Simulation summary

MoVSe4 (space group P-6m2) / rev-vdW-DF2 / cell volume per atom: 20.3 Å³/atom
Ga2SbAs (space group Pmn2_1), superlattice, 2/2 stacking / PET-MAD-S 1.6 (machine-learned potential) / cell volume per atom: 25.7 Å³/atom
SrZn2N2 (space group P-3m1) / HSE06@PBE / computed bandgap energy: 1.58 eV; vs experiment: band gap 1.6 eV (powder)
VGeO4 (space group P-42_1m), superlattice, 2/2 stacking / SevenNet-0 (machine-learned potential) / Voigt–Reuss–Hill shear modulus: 79.44 GPa / Hill-averaged Young's modulus: 211.7 GPa / VRH Poisson's ratio: 0.332 / polycrystalline longitudinal elastic wave velocity vl: 7.825 km s⁻¹ / transverse sound velocity vt of the polycrystalline aggregate: 3.921 km s⁻¹ / Debye temperature derived from elastic moduli: 606.8 K
InGaS2, isolated sheet, bilayer, parallel stacking, S above subsurface S / PBE+D3(BJ) (remark: doubtful) / EA: 4.33 eV
Sb2SSeTe, isolated sheet, bilayer, parallel stacking, Te over S / PBEsol+D3(BJ) (remark: doubtful) / EA: 5.56 eV
NiPdSi2 (space group P21/m) / PBE / density of states within about 0.4 eV of the Fermi energy: 0.319 states/eV per atom
In4P2SbAs (space group P-4m2), superlattice, 1/1 stacking / PET-MAD-S 1.6+D3(BJ) (machine-learned potential) / Voigt–Reuss–Hill shear modulus: 25.49 GPa / Hill-averaged Young's modulus: 66.74 GPa / elastic constant C11: 97.48 GPa / elastic constant C12: 29.53 GPa / elastic constant C13: 47.44 GPa / elastic constant C33: 80.12 GPa
LiBiS2 (space group P4/mmm) / PBE / E_f: -0.67 eV atom⁻¹
MoSTe, sheet, two layers, parallel, Te over S / PBE+D3(BJ) (remark: doubtful) / ionization energy: 5.92 eV
LiAg3 (space group P63/mmc) / PET-MAD-S 1.6 (machine-learned potential) / cell volume per atom: 16.7 Å³/atom
Sn2SiGeC4 (space group P3m1), 1 + 1 superlattice / PBEsol / hole eff. mass (directional harmonic avg.): 0.391 m_e
Nb4AsP3 (space group Cm) / PBE / E_f: -0.94 eV atom⁻¹
SnSeTe, isolated sheet, bilayer, 0° twist, Te atop Te / r2SCAN+D3(BJ) / density of states within about 0.2 eV of the Fermi energy: 0.215 states/eV per atom
GdC (space group Fm-3m) / PBEsol / total magnetic moment per atom: 3.44 μ_B/atom
tin diselenide (SnSe2), isolated sheet / r2SCAN / ionization energy: 6.34 eV